Calculations on InAlSe2 in I-42d with r2SCAN+rVV10 yield a magnetic moment per atom of 0.00 μB per atom. With r2SCAN, we obtain for the (105) surface of Hf3SiO8 in I-42m a γ$_{surf}$ of 1.66 J/m2. With r2SCAN, we obtain for NaSrNbVO$_{6}$ in P2$_{1}$, monoclinic a ρ of 4.87 g cm⁻³, a signed distance to the hull of all other phases (positive above) of 32 meV atom⁻¹ and an energy of cohesion of 5.97 eV/atom. Calculations on Li$_{3}$As (trilithium arsenide) in P6$_{3}$/mmc, hexagonal with DD-r2SCANH with spin-orbit coupling yield a computed bandgap of 1.56 eV. With r2SCAN+rVV10, we obtain for CrThS3 in Pnma a ρ of 6.16 g cm⁻³, a signed distance to the hull of all other phases (positive above) of -8 meV atom⁻¹ and an energy of cohesion of 5.63 eV/atom. With r2SCAN, we obtain for Fe$_{9}$Ga$_{7}$ in Cmmm, orthorhombic a largest atomic magnetic moment of 2.84 Bohr magnetons, a saturation magnetic polarisation J$_{s}$ of 0.00 T, a magnitude of the spin polarization at the Fermi level of 0.00 % and an energy of the lowest non-ferromagnetic order relative to the ferromagnetic state of -21 meV per magnetic atom. With the RPA on the volume (on PBEsol's orbitals), we obtain for NaSrVO$_{4}$ in Cmcm, orthorhombic a RPA atomic volume of 15.44 Å³ per atom. With r2SCAN, we obtain for L10 iron platinum a largest atomic magnetic moment of 3.29 Bohr magnetons, a saturation magnetic polarisation J$_{s}$ of 1.49 T, a magnitude of the spin polarization at the Fermi level of 56 % and an energy of the lowest non-ferromagnetic order relative to the ferromagnetic state of 24 meV per magnetic atom. As measured, it has an ordered moment of 2.8 μB (for Fe, by neutron diffraction, on a bulk sample) and a net moment of 1.7 μB/atom. Calculations on TiRu3B2 in Pnma with r2SCAN yield a V/N of 11.2 Å³ per atom. Calculations on MnScN$_{2}$ in P4/nmm, tetragonal with r2SCAN yield a largest atomic magnetic moment of 3.18 Bohr magnetons, a saturation magnetic polarisation J$_{s}$ of 0.00 T, a magnitude of the spin polarization at the Fermi level of 0.00 % and an energy of the lowest non-ferromagnetic order relative to the ferromagnetic state of -69 meV per magnetic atom. With HSE06, we obtain for Cu$_{2}$CdMn$_{3}$O$_{8}$ in P4$_{3}$32, cubic a computed bandgap of 1.17 eV. Calculations on InTi3N5 in P63/mmc with r2SCAN yield a V/N of 13.5 Å³ per atom.